tetragonal Sc4YN5 [#139] was studied in PET-MAD-S 1.6+D3(BJ) (machine-learned potential), where its enthalpy of formation equals -2.21 eV per atom. monoclinic SiBr4 [#14] (+0.75% strain applied along the [001] axis) was studied in r2SCAN+D3(BJ), where its longest center-to-vertex distance in the Si coordination polyhedron equals 2.196 angstrom. Within SevenNet-l3i5 (machine-learned potential), rhombohedral MgCu2Zn3O6 [#146] (remark: without LO-TO splitting) is found to have a highest Γ-point phonon frequency of 491 1/cm. monoclinic TiC3O8 [#12] was studied in PBE (remark: doubtful), where its atomic volume equals 9.8 Å³/atom. ScZnGaO4 [R3m] was studied in MACE-MPA-0 (machine-learned potential), where its enthalpy of formation equals -2.47 eV per atom. Within PBEsol, trigonal Mg3S2Se [#156] (pressurized to 3 GPa) is found to have an atomic volume of 22.5 Å³/atom. Within PBEsol, monoclinic Si3Ge3N8 [#6] (biaxial ε_∥ = -2.25%, (001) plane) is found to have a longest center-to-vertex distance in the N coordination polyhedron of 1.845 angstrom and a relative change in the (001) interplanar spacing of 1.731 %. tetragonal HfTaNbSi3 [#107] was studied in rVV10 (remark: doubtful: it includes the strain energy of another functional's geometry), where its enthalpy of formation equals -0.15 eV per atom. Within PBEsol, orthorhombic InGa2Sb3 [#21] is found to have a lowest ω_opt(Γ) (< 0 if imaginary) of 41.65 1/cm. CsLuC2O6 [C2/c] was studied in PBEsol (remark: doubtful), where its hole conductivity effective mass (directional harmonic mean) equals 2.597 m0. CsCl-type RbBr [Pm-3m] (+2.25% uniaxial strain along [110], other dimensions held) was studied in GW (G0W0 from PBE), where its computed min. direct gap equals 6.544 eV. Experiment gives unstrained RbBr (rocksalt, Fm-3m) a band gap of 7.4 eV. hexagonal Li2MgGa [#194] was studied in r2SCAN, where its enthalpy of formation equals -0.17 eV per atom. tetragonal BaSrHf2O6 [#123] (-2% strain applied along the [001] axis) was studied in PBEsol (remark: doubtful), where its hole conductivity effective mass (directional harmonic mean) equals 1.209 m0. A 2D slab of Ga4Te2SeS (+2.4% equibiaxial in-plane strain) was studied in HSE06@PBE (remark: doubtful), where its CBM depth below vacuum equals 3.81 eV. Within LDA, Al2B3N4P [Cm] (at 4.5 GPa) is found to have an atomic volume of 10.1 Å³/atom. HfZrN2 [P-6m2] (+2.4% biaxial strain in the (0001) plane) was studied in PBE, where its density of electronic states g(E) within roughly 0.2 eV on either side of the Fermi level equals 0.252 states/eV per atom, its strain energy per atom equals 23.99 meV per atom and its average in-plane stress (tensile positive) equals 13.26 GPa. stannite-type Cu2ZnSnSe4 (biaxial ε_∥ = +4.5%, (001) plane) was studied in HSE06, where its computed E_gap equals 0.18 eV. In the lab, unstrained Cu2ZnSnSe4 (tetragonal, I-4) shows a band gap of 1.0 eV. Within SevenNet-l3i5+D3(BJ) (machine-learned potential), monoclinic Zr6TiGeO16 [#5] (biaxial ε_∥ = -2.4%, (001) plane) is found to have a strain energy per atom of 6.819 meV per atom and an average in-plane stress (tensile positive) of -4.728 GPa. Within PBEsol, Pd [Fm-3m] is found to have an atomic volume of 14.5 Å³/atom. In the lab, it shows a volume of 14.75 Å³/atom (diffraction). Al3PAs2 [I-4m2] was studied in LAK, where its elastic stiffness constant C13 equals 54.26 GPa, its elastic stiffness constant C33 equals 126.0 GPa, its elastic stiffness constant C44 equals 63.85 GPa, its Hill-averaged Poisson ratio equals 0.232, its empirical Vickers hardness estimate equals 7.646 GPa and its isotropic aggregate V_P equals 6.725 km/s. Within HSE06, tetragonal K2Na3Br5 [#139] is found to have a computed min. direct gap of 5.327 eV. Within PET-OMat-S (machine-learned potential), YSc2InN4 [I4/mmm] is found to have an enthalpy of formation of -1.29 eV per atom. zinc-blende InP (-1% strain applied along the [110] axis) was studied in GLLB-SC, where its computed E_gap equals 1.13 eV. Measurements on unstrained InP (zincblende, F-43m) find a band gap of 1.42 eV (0 K). FeGa4 [Im-3m] was studied in PET-OMat-S (machine-learned potential), where its shear modulus (VRH average) equals 44.95 GPa, its Young's modulus E in the Hill approximation equals 115.2 GPa, its elastic stiffness constant C11 equals 142.1 GPa, its elastic stiffness constant C12 equals 60.79 GPa, its elastic stiffness constant C44 equals 48.07 GPa and its maximum zone-centre vibrational frequency of the computational cell equals 312.3 1/cm. orthorhombic SnGeSi2O8 [#47] was studied in rigid-ion Morse (force field), where its compression modulus equals 279 GPa. Within HSEsol, Al2NP [P3m1] is found to have a computed min. direct gap of 0.237 eV. Within PBE+U, tetragonal YMn2O4 [#88] (remark: not the ground state) is found to have a max. atomic spin moment m_s of 3.444 μ_B. Within PBE, orthorhombic AgZnF3 [#63] (pressurized to 16 GPa) is found to have an atomic volume of 11.2 Å³/atom. In experiments on AgZnF3 (Pm-3m) at ambient pressure, the volume is 11.77 Å³/atom (diffraction). matlockite PbFCl was studied in SevenNet-l3i5 (machine-learned potential), where its lowest ω_opt(Γ) (< 0 if imaginary) equals 33.11 1/cm. tetragonal GaAlN2 [#123] (biaxial ε_∥ = +1.6%, (001) plane) was studied in SevenNet-0 (machine-learned potential), where its strain energy per atom equals 3.603 meV per atom and its average in-plane stress (tensile positive) equals 4.117 GPa. monoclinic Sc3AlN4 [#12] was studied in LDA, where its computed E_gap equals 0.20 eV. monoclinic GaAl7P8 [#6] (+1% strain applied along the [010] axis) was studied in LAK, where its hole conductivity effective mass (directional harmonic mean) equals 0.482 m0.